Simulation summary

Formula, Symmetry, System, measured, Method, Remark, Result
In3GaP2Sb2, Cm, at 3 GPa, -, r2SCAN, -, volume 27.3 Å³ per atom
Sr4AsSbBr2, P2/m, -, -, HSE06, -, volume 35.4 Å³ per atom
barium metatantalate, C2/m, -, -, SevenNet-l3i5 (machine-learned potential), -, lowest optical phonon at the zone centre (negative if imaginary) 75.08 cm⁻¹
Cd2SiGePSbAs2, P1, -, -, SevenNet-l3i5 (machine-learned potential), -, formation energy -0.08 eV per atom
Hf-Ti-Zn-In compound HfTiZnIn, P4mm, -, -, PET-OMat-S (machine-learned potential), -, bulk modulus 98 GPa
L10 IrMn, P4/mmm, +3.6% shear strain between [110] and [001], -, PBEsol, -, density of states within about 0.4 eV of the Fermi level 0.979 states/eV per atom; highest zone-centre vibration of the computed cell 296.1 cm⁻¹; largest spin moment on one atom 2.007 μB; energy relative to the unstrained cell 12.25 meV/atom; shear stress 8.598 GPa
Fe-Cu-Ga compound Fe3Cu4Ga, P4/mmm, -, -, SevenNet-0 (machine-learned potential), -, elastic constant C44 73.27 GPa; Poisson's ratio (Hill average) 0.343; longitudinal speed of sound in a polycrystal 5.139 km/s; transverse speed of sound in a polycrystal 2.514 km/s; elastic Debye temperature 367.6 K
VMoSiGe3, Cm, -, -, PBEsol, -, bulk modulus 172 GPa
scandium gallium oxide Sc6Ga2O, Fm-3m, -, -, r2SCAN, without LO-TO splitting, highest zone-center phonon frequency 451 cm⁻¹
GaAlB2AsP3, Pm, -, -, PET-OMat-S (machine-learned potential), -, bulk modulus 101 GPa
lanthanum yttrium selenide La3YSe6, P3m1, -, -, MGGAC, -, theoretical band gap 2.38 eV
hafnium ruthenium germanide HfRu2Ge, Fm-3m, -, -, MACE-MPA-0 (machine-learned potential), -, volume 15.1 Å³ per atom
Hg2Zn3Se4Te, R3m, -0.5% biaxial strain in the (0001) plane, -, r2SCAN, -, volume 26.4 Å³ per atom
SnBrI, C2/m, -, -, r²SCAN+rVV10, without LO-TO splitting, highest zone-center phonon frequency 145 cm⁻¹
magnesium bismuth telluride MgBi2Te4, R-3m, -, -, SevenNet-l3i5+D3(BJ) (machine-learned potential), -, lowest optical phonon at the zone centre (negative if imaginary) 32.09 cm⁻¹
HgZn5S3Se3, P3m1, -, -, r2SCAN, -, volume 22.1 Å³ per atom
Zr-Ti-Zn compound Zr4TiZn, P4/mmm, -, -, HSE06, -, lowest optical phonon at the zone centre (negative if imaginary) 75.04 cm⁻¹
Mo5Ge2Si3, P4/mmm, -, -, r2SCAN, -, density of states within about 0.2 eV of the Fermi level 0.939 states/eV per atom
yttrium indium nitride Y3InN, Pm-3m, cell parameters taken from Sc3InN, -, r2SCAN, -, density of states within about 0.2 eV of the Fermi level 0.285 states/eV per atom
Al3B2P3As2, R3m, -, -, r2SCAN, -, theoretical smallest direct gap 0.855 eV
titanium(II) bromide, R3m, cell parameters taken from TiCl2, -, rVV10, -, lowest optical phonon at the zone centre (negative if imaginary) 138.3 cm⁻¹
Hf-Au-Ni-Zn compound HfAuNiZn, F-43m, -, -, RPA@r²SCAN, -, formation energy -0.35 eV per atom
tantalum niobium molybdenum phosphide TaNb2MoP4, P3m1, -, -, LDA, -, formation energy -1.00 eV per atom
Cd4Zn2Se3STe2, C2, -, -, r2SCAN, -, volume 28.1 Å³ per atom
calcium magnesium vanadium iodide CaMgVI6, P312, -, -, rVV10, -, volume 35.7 Å³ per atom
white tin (elemental tin), -, -1% (110) biaxial strain, "Sn (β-Sn, I41/amd): highest zone-centre phonon = 126.6 cm⁻¹ (Γ5 mode, zero-pressure value of fit to pressure data, Raman spectroscopy)", r2SCAN, without LO-TO splitting, highest zone-center phonon frequency 129 cm⁻¹
lithium aluminium oxide, I-42d, -, "LiAlO2 (P41212): formation enthalpy = -1190 kJ/mol (298 K, Kubaschewski's thermochemical tables)", MACE-MPA-0 (machine-learned potential), -, formation energy -2.85 eV per atom
Rb-Cd-Zn-Bi compound Rb2CdZnBi2, P-6m2, -, -, LDA, -, theoretical band gap 0.00 eV
YPd6Ga, P4/mmm, -, -, r²SCAN+rVV10, -, density of states within about 0.2 eV of the Fermi level 0.641 states/eV per atom
yttrium indium selenide YInSe2, R3m, -, -, rVV10, -, formation energy -1.32 eV per atom
cadmium gallium bismuth oxide CdGa4Bi4O, R3m, -, -, HISS, -, theoretical band gap 0.00 eV
dinickel boride, C2/m, -, -, PET-OMat-S (machine-learned potential), without LO-TO splitting, highest zone-center phonon frequency 673 cm⁻¹